DFT results

[MACE-MPA-0 (machine-learned potential)] ScYSb (P4/nmm): V/N = 25.9 Å³ per atom
[r2SCAN meta-GGA] SnGa₅ (Cmmm): V/N = 19.6 Å³ per atom
[r2SCAN meta-GGA] CsHO (Cmc21): V/N = 18.5 Å³ per atom
[r2SCAN meta-GGA] HgZnS2 (Pna21): V/N = 22.5 Å³ per atom
[PET-OMAD-S (machine-learned potential)] HfHgAg₂STe₃ (Cm): V/N = 30.0 Å³ per atom
[DFT (PBEsol)] δ-AuSn (P63/mmc), +2% uniaxial strain along [1-100]: V/N = 22.6 Å³ per atom; vs observed: unstrained AuSn (P63/mmc): volume = 22.35 Å³/atom (diffraction)
[vdW-DF2] Fe₂LaSiP (I4mm): V/N = 17.3 Å³ per atom
[DFT (PBEsol)] Zn₇MgS₇Se (P3m1): V/N = 20.0 Å³ per atom
[SevenNet-0 (machine-learned potential)] InRh₂Fe (R3̄m) (remark: not the ground state): V/N = 15.3 Å³ per atom
[HSE06 hybrid DFT] SnHf₂O₆ (P3̄1m): V/N = 12.1 Å³ per atom
[MACE-MPA-0 (machine-learned potential)] AgNi₂Cr (P4/mmm): V/N = 13.0 Å³ per atom
[PET-MAD-S 1.6+D3(BJ) (machine-learned potential)] Cu₂BaGeSe₄ (I222), -1.5% biaxial strain in the (001) plane: V/N = 24.8 Å³ per atom
[r2SCAN+rVV10] PdGeS₄ (P2/m): V/N = 19.7 Å³ per atom
[DFT (PBEsol)] MoW₄Nb (C2/m), +3% uniaxial strain along [010]: V/N = 16.1 Å³ per atom
[HSE06 hybrid DFT] AGSe (AgGaSe₂) (P4̄m2): V/N = 25.1 Å³ per atom; vs observed: AgGaSe2 (I-42d): volume = 24.26 Å³/atom (diffraction)
[DFT (PBEsol)] Cd₄ZnS₂Se₃ (R3m): V/N = 25.6 Å³ per atom